Simulation summary

## cubic Pb2HfZrO6 (Fm-3m)
MACE-MPA-0 (machine-learned potential) results
lowest optical phonon at the zone centre (negative if imaginary): -167.5 cm⁻¹

## trigonal Ge5Si (P-3m1), -2% biaxial strain in the (0001) plane
SCAN results
energy relative to the unstrained cell: 11.25 meV/atom
mean in-plane stress, positive in tension: -4.471 GPa

## tetragonal ordered Ga0.4Al0.6As (I-4m2), -0.8% biaxial strain in the (001) plane
PBE results
remark: doubtful
mean electronic relative permittivity: 11.35
long-wavelength refractive index (mean over directions): 3.369

## orthorhombic NaH2N, +3% uniaxial strain along [001]
PBEsol results
calculated smallest direct gap: 1.901 eV

## WTi3Se5TeS2 (P3m1)
GFN1-xTB (tight binding) results
remark: doubtful: it relaxed to a cell whose proportions differ from the given one's by over 8%
density of states within about 0.4 eV of the Fermi level: 0.702 states/eV per atom

## Ga4PAs3 (Pc)
LDA results
hole mass (harmonic mean over directions): 0.097 m_e

## wurtzite LiF (P63mc)
PBEsol results
remark: without LO-TO splitting
highest zone-center phonon frequency: 531 cm⁻¹
lab value: LiF (Fm-3m): highest zone-centre phonon = 305.2 cm⁻¹

## hexagonal In2GaAlS6 (P-6m2)
r²SCAN results
mean electron effective mass: 0.15 electron masses

## Al5GaP6 (P31m), +1.6% biaxial strain in the (0001) plane, other dimensions held
r2SCAN+D3(BJ)-ATM results
remark: without LO-TO splitting
highest zone-center phonon frequency: 426 cm⁻¹

## tetragonal Sr3Zr2O7 (I4/mmm)
r2SCAN+rVV10 results
calculated smallest direct gap: 3.949 eV

## trigonal MgCdZnSe3 (P3m1)
PBEsol results
lowest optical phonon at the zone centre (negative if imaginary): 37.32 cm⁻¹

## half-Heusler ZrNiSn (F-43m), +2% biaxial strain in the (001) plane
PBEsol results
lowest optical phonon at the zone centre (negative if imaginary): 181.3 cm⁻¹

## orthorhombic Ba2PdO3 (Immm), -1.5% biaxial strain in the (001) plane
MACE-MPA-0 (machine-learned potential) results
energy relative to the unstrained cell: 3.601 meV/atom
mean in-plane stress, positive in tension: -2.196 GPa

## trigonal Si4C3Ge (P3m1)
SevenNet-0 (machine-learned potential) results
remark: doubtful: it includes the strain energy of another functional's geometry
formation energy: 0.02 eV per atom

## orthorhombic FeNiB (Ima2), at 4 GPa
PBEsol results
calculated band gap: 0.00 eV

## rhombohedral Ca2MgZn3O6 (R3), -3% biaxial strain in the (0001) plane
rigid-ion Morse (force field) results
energy relative to the unstrained cell: 9.162 meV/atom
mean in-plane stress, positive in tension: -3.799 GPa

## RuNiGe2 (P4/mmm), on the lattice of RuNiSi2
AM05 results
calculated band gap: 0.00 eV

## rhombohedral FePO3 (R3m), -0.5% biaxial strain in the (0001) plane
PBEsol results
largest spin moment on one atom: 3.741 μB
energy relative to the unstrained cell: 0.709 meV/atom
mean in-plane stress, positive in tension: -1.297 GPa

## monoclinic In4AsPSb2 (Pm)
PBE results
volume: 32.0 Å³ per atom

## ordered Sn0.5Ge0.5Se, 2D sheet
HSEsol results
calculated band gap: 1.23 eV

## orthorhombic Mn2Fe3O8 (Cmce)
PBE+U results
net magnetic moment: 0.61 μB per atom

## monoclinic TiGeN2O (Cm), +4.5% shear strain between [001] and [010]
mBJ results
calculated band gap: 3.04 eV

## orthorhombic ordered Sn0.25Ge0.75Te (Cmmm)
PBE results
density: 6.198 g/cm³
mean distance to the nearest neighbour: 3.014 Å
lattice constant a: 8.631 Å
lattice constant b: 12.20 Å
lattice constant c: 4.311 Å
mean distance from the Te site to its 6 nearest neighbours: 3.051 Å

## monoclinic NbMo3N4 (C2/m)
r²SCAN results
calculated band gap: 0.00 eV